First-principles data

Q: What does GGA-PBEsol give for Cs$_{2}$PbSnBr$_{6}$ (P4/mmm) (67% unlike-species pairs, P4/mmm ordering)?
A: The energy relative to the Fm-3m ordering is 0.281 meV per atom.

Q: What does PBE+D3(BJ) give for ordered IrSe$_{1.5}$Te$_{0.5}$ (P3m1)?
A: The volume per atom is 20.9 Å³ per atom.

Q: What does SevenNet-l3i5 (machine-learned potential) give for ordered W$_{0.5}$Mo$_{0.5}$O$_{3}$ (P4/n) (+0.5% equibiaxial strain in (001))?
A: The E(ε) − E(0) is 0.205 meV per atom and the mean in-plane stress (negative in compression) is 0.511 GPa.

Q: What does GGA-PBEsol give for ordered In$_{0.6}$Al$_{0.4}$P$_{0.4}$As$_{0.6}$ (R3m) (constrained to the In$_{3}$Ga$_{2}$P$_{2}$As$_{3}$ lattice)?
A: The hole effective mass (harmonic mean over directions) is 0.149 m₀.

Task: estimate the PET-OMAD-S (machine-learned potential) result for NaLiSbNbS$_{6}$ (R3) ([0001] axis strained uniaxially by +4.5%).
Answer: volume per atom 25.3 Å³ per atom

Task: estimate the GGA-PBE result for a sheet of VAsBr (remark: doubtful).
Answer: work function φ 4.65 eV

Q: What does GGA-PBE give for SnO2 (Fd-3m) (remark: doubtful)?
A: The calculated energy gap is 1.31 eV.
Experiment gives SnO2 (rutile, P42/mnm) a band gap of 3.8 eV (powder, UV-vis-NIR diffuse reflectance).

Task: estimate the MACE-MPA-0 (machine-learned potential) result for ordered Cd$_{0.5}$Zn$_{0.5}$Te (R3m).
Answer: volume per atom 33.2 Å³ per atom

Q: What does PBE+D3(BJ) give for ordered Ge$_{0.2}$Si$_{0.8}$C (Cm) (P = 4 GPa) (remark: doubtful)?
A: The effective mass of electrons is 0.30 m₀.

Q: What does LDA give for ordered VS$_{0.5}$Se$_{1.5}$ (P3m1) (+2% biaxial strain parallel to (0001), zero out-of-plane strain)?
A: The near-Fermi-level density of states (DOS, window half-width ≈ 0.2 eV) is 0.659 states/eV per atom, the spin polarization around the Fermi energy is -25.83 %, the largest single-site spin moment (m$_{max}$) is 0.787 Bohr magnetons, the E(ε) − E(0) is 7.804 meV per atom and the mean in-plane stress (negative in compression) is 3.793 GPa.

Task: estimate the rev-vdW-DF2 result for CrPS4 (C2/m).
Answer: effective mass of electrons 1.08 m₀

Q: What does GGA-PBEsol give for NbMoO$_{5}$ (Amm2) (-1.2% equibiaxial strain in (001))?
A: The a is 3.749 Å, the cell parameter along the b axis is 3.785 Å, the lattice parameter c is 13.06 Å, the volumetric mass density is 4.819 g/cm^3, the average nearest-neighbor distance is 1.879 Å and the smallest first-neighbour distance of niobium is 1.800 Å.

Q: What does PET-OMAD-S (machine-learned potential) give for ordered Ga$_{0.5}$Al$_{0.5}$P (P-4m2)?
A: The Voigt–Reuss–Hill shear modulus is 43.73 GPa, the VRH-averaged elastic modulus E is 111.1 GPa, the elastic constant C$_{11}$ is 148.0 GPa, the elastic constant C$_{12}$ is 32.85 GPa, the elastic constant C$_{13}$ is 60.81 GPa and the elastic constant C$_{33}$ is 120.2 GPa.

Task: estimate the optB88-vdW result for Zr5Al2C3 (R-3m) (-2.4% uniaxial strain along [0001]).
Answer: calculated energy gap 0.00 eV

Q: What does optB88-vdW give for LiAgCl$_{2}$ (R-3m) ([1-100] axis strained uniaxially by +0.8%)?
A: The volume per atom is 19.7 Å³ per atom.

Q: What does GGA-PBE give for cubic MoC (Fm-3m)?
A: The near-Fermi-level density of states (DOS, window half-width ≈ 0.2 eV) is 0.644 states/eV per atom and the mean Fermi speed is 5.789 10⁵ m/s.

Q: What does HSE06@PBE give for WO2 (R3m)?
A: The calculated energy gap is 1.82 eV.

Q: What does GGA-PBEsol give for YScGaN$_{3}$ (I4mm) (constrained to the YScAlN$_{3}$ lattice)?
A: The hole effective mass (harmonic mean over directions) is 0.373 m₀.

Task: estimate the GGA-PBE result for ordered Sn$_{0.125}$Si$_{0.875}$C (P3m1).
Answer: hole effective mass (harmonic mean over directions) 0.615 m₀

Q: What does r²SCAN give for MgLi2 (Fd-3m) (remark: without LO-TO splitting)?
A: The highest Γ-point phonon frequency is 502 cm-1.

Q: What does r²SCAN+D3(BJ) give for γ-GaSe (R3m) (+2.4% biaxial strain in the (0001) plane, other dimensions held)?
A: The calculated energy gap is 0.95 eV.
In the lab, unstrained GaSe (R3m) shows a band gap of 2.1 eV (Photoluminescence).

Q: What does RPBE give for TiNbCu$_{2}$ (Pmm2)?
A: The near-Fermi-level density of states (DOS, window half-width ≈ 0.2 eV) is 0.757 states/eV per atom and the mean Fermi speed is 3.668 10⁵ m/s.

Q: What does GGA-PBE give for NiCdZn2O4 (Amm2)?
A: The ΔH$_{f}$ is -1.02 eV per atom.

Q: What does rev-vdW-DF2 give for PtPdSe$_{4}$ (P2/m)?
A: The calculated energy gap is 0.00 eV.